First-principles data

| compound | symmetry | case | method | remark | result | observed |
|---|---|---|---|---|---|---|
| hexagonal BiGaO3 | P6_3/mmc, hexagonal | - | DFT (PBEsol) | - | static relative permittivity 38 | - |
| cubic WO3 | - | uniaxial strain ε = -4.5% along [001] | r2SCAN meta-GGA | doubtful | hole effective mass (harmonic mean over directions) 1.675 m_e | - |
| monoclinic InAuS3 | C2/c, monoclinic | -2.4% biaxial strain parallel to (100) | PET-OMAD-S (machine-learned potential) | - | V/N 21 Å³ per atom | - |
| cubic InAlO3 | Pm-3m, cubic | fixed YAlO3 cell | DFT (PBE) | - | density of electronic states g(E) within roughly 0.2 eV on either side of the Fermi level 0.227 states/eV per atom | - |
| tetragonal AuBi3 | P4/mmm, tetragonal | - | DFT (PBEsol) | doubtful | Fermi-surface average of v_F 10.81 10⁵ m/s | - |
| cubic SrZrO3 | Pm-3m | - | revTPSS | doubtful | hole effective mass (harmonic mean over directions) 1.232 m_e | - |
| rhombohedral Sn2GeSi | R3m, rhombohedral | uniaxial strain ε = -3% along [0001] | DFT-LDA | - | V/N 27 Å³ per atom | - |
| Sb4S3SeTe2 | - | isolated sheet, +1.2% in-plane uniaxial strain perpendicular to the shortest lattice vector | HSE06@PBE | doubtful | VBM depth below vacuum 5.4 eV | - |
| orthorhombic Ti2TaNbRu4 | Pmmm, orthorhombic | - | DFT (PBE) | - | bulk modulus 228 GPa | - |
| MgSiN2 | P3m1 | - | GW (G0W0@PBE) | - | calculated VBM–CBM gap 3.2 eV | MgSiN2 (wurtzite-type superstructure, orthorhombic, Pna21): band gap = 5.6 eV (powder, X-ray absorption and emission spectroscopy) |
| AuCuSn2 | P-6m2 | - | PET-OMat-S (machine-learned potential) | - | V/N 22 Å³ per atom | - |
| monoclinic HfZrCN | P2/m, monoclinic | ordered, space group P2/m, 25% unlike pairs | DFT (PBEsol) | - | E_f -1.5 eV atom⁻¹ | - |
| LaScIn2O6 | P-3m1 | - | WC | doubtful: it includes the strain energy of another functional's geometry | E_f -2.5 eV atom⁻¹ | - |
| cristobalite-type GeO2 | P4_12_12, tetragonal | - | DFT (PBE) | - | static relative permittivity 6 | GeO2 (P42/mnm): static permittivity = 14.5 (single crystal, in the basal plane, infrared reflectance) |
| tetragonal Ca2BiNbO6 | P4/mmm, tetragonal | - | MACE-MPA-0 (machine-learned potential) | - | V/N 15 Å³ per atom | - |
| hexagonal NiCu2Sn | P-6m2, hexagonal | - | DFT-LDA | - | E_f 0.3 eV atom⁻¹ | NiCu2Sn (alloy, Fm-3m): formation enthalpy = -56.39 kJ/mol (298 K, tin solution drop calorimetry) |